{"formula": "Sc2O", "sg": "P-3m1", "xc": "DFT-r2SCAN", "formation energy [eV/atom]": -2.1}
{"formula": "LiN3", "sg": "R-3m, rhombohedral", "xc": "PBEsol+D3(BJ)", "formation energy [eV/atom]": -0.3, "expt.": "LiN3 (C2/m): formation enthalpy = 10.79 kJ/mol (thermochemical measurement)"}
{"formula": "Hf3TiN3", "sg": "R3m, rhombohedral", "xc": "optB88-vdW", "remark": "doubtful: it includes the strain energy of another functional's geometry", "formation energy [eV/atom]": -1.8}
{"formula": "V2TiO5", "sg": "Cmcm, orthorhombic", "xc": "DFT-HSE06", "remark": "doubtful: it includes the strain energy of another functional's geometry", "formation energy [eV/atom]": -2.9}
{"formula": "MoTe2", "sg": "P-6m2, hexagonal", "xc": "rVV10", "formation energy [eV/atom]": -0.2, "expt.": "MoTe2 (P21/m): formation enthalpy = -84 kJ/mol, or -0.2902 eV/atom (powder, 298.15 K, quoted from O'Hare and Hope)"}
{"formula": "CdMgZn3S2Te3", "sg": "Cm, monoclinic", "xc": "r2SCAN+rVV10", "formation energy [eV/atom]": -0.8}
{"formula": "TaVPd10", "sg": "C2/m, monoclinic", "xc": "DFT (LDA)", "remark": "doubtful: it includes the strain energy of another functional's geometry", "formation energy [eV/atom]": -0.3}
{"formula": "eta-Hf3N2", "xc": "RPA@r2SCAN", "formation energy [eV/atom]": -1.5}
{"formula": "Mg7Ga", "sg": "Fm-3m, cubic", "xc": "r2SCAN+D3(BJ)+SOC", "formation energy [eV/atom]": 0.0}
{"formula": "KInC2O6", "sg": "R-3, rhombohedral", "xc": "AM05", "remark": "doubtful: it includes the strain energy of another functional's geometry", "formation energy [eV/atom]": -1.6}
{"formula": "Zr6PtZn", "sg": "Pm-3, cubic", "xc": "DFT-PBEsol", "formation energy [eV/atom]": -0.4}
{"formula": "KVBr6", "sg": "F-43m, cubic", "xc": "PET-MAD-S 1.6 (machine-learned potential)", "formation energy [eV/atom]": -1.2}